Calculated properties

When TiTaSi2 (P-6m2, #187) is calculated with PET-OMAD-S (machine-learned potential), the arithmetic mean of the Voigt and Reuss shear moduli is 72.51 GPa, the isotropic Young's modulus in the Voigt–Reuss–Hill (VRH) scheme is 189.3 GPa, the Voigt-Reuss-Hill Poisson ratio ν_VRH is 0.305, the longitudinal wave speed cL in a polycrystal is 5.749 km s⁻¹, the vt (polycrystal) is 3.044 km s⁻¹ and the θD from elastic constants is 409.7 K. When CsCl-type LaAg (Pm-3m) is calculated with GGA-PBEsol, the average DOS within approximately ±0.2 eV of the Fermi level is 1.090 states/eV per atom, the average band velocity magnitude at EF is 4.577 10⁵ m/s, the arithmetic mean of the Voigt and Reuss shear moduli is 14.54 GPa, the isotropic Young's modulus in the Voigt–Reuss–Hill (VRH) scheme is 40.22 GPa, the elastic stiffness c11 is 66.56 GPa and the elastic stiffness c12 is 52.73 GPa. Experiment gives it a C11 of 60.3 GPa (270 K, elastic constant measurement) and a C12 of 43.2 GPa (270 K, elastic constant measurement). When ZrTi2 (P6/mmm, #191) (+1.5% biaxial strain in the (0001) plane) is calculated with EAM (force field), the strain energy is 6.139 meV/atom and the mean in-plane stress σ∥ (positive = tensile) is 3.266 GPa. We ran GGA-PBEsol on GaAlAs2 (P3m1, #156) (remark: without LO-TO splitting) and found that its highest phonon wavenumber at q = 0 (without LO–TO splitting) is 354 1/cm. When TlSnF3 (Pm-3m, #221) (at 4.5 GPa) is calculated with GGA-PBEsol, the unit cell dimension a is 4.508 Å, the crystal density is 6.891 g/cc, the mean nearest-neighbour (NN) spacing is 2.441 Å, the shortest center-to-vertex distance in the Sn coordination polyhedron is 2.254 Å, the distance from tin to the furthest atom in its first coordination sphere is 2.254 Å and the relative change in volume ΔV/V0 is -7.962 %. We ran WC on MnWO4 (Cmmm, #65) (no spin) and found that its average DOS within approximately ±0.4 eV of the Fermi level is 0.766 states/eV per atom. When cubic double perovskite Pb2MgWO6 is calculated with HSE, the calculated Eg^dir is 3.790 eV. When Cs2PbSnCl6 (P4/mmm, #123) is calculated with PET-OMat-S (machine-learned potential), the cell volume per atom is 36.8 Å³/atom. We ran LDA on ZrTiC2 (C2/m, #12) and found that its cell volume per atom is 11.1 Å³/atom. When Na2TaNbO6 (R3, #146) is calculated with GGA-PBEsol, the effective mass of electrons is 0.61 m₀. We ran r2SCAN+rVV10+SOC on InGa3S4 (P3m1, #156) and found that its E_f is -0.79 eV/atom. When Ru2Ir5Co5 (P3m1, #156) (-0.75% biaxial strain in the (0001) plane) is calculated with GGA-PBEsol, the average DOS within approximately ±0.4 eV of the Fermi level is 1.173 states/eV per atom, the spin polarisation in the vicinity of the Fermi level is -0.82 %, the highest spin moment of any atom is 1.598 μ_B, the strain energy is 2.992 meV/atom and the mean in-plane stress σ∥ (positive = tensile) is -5.109 GPa.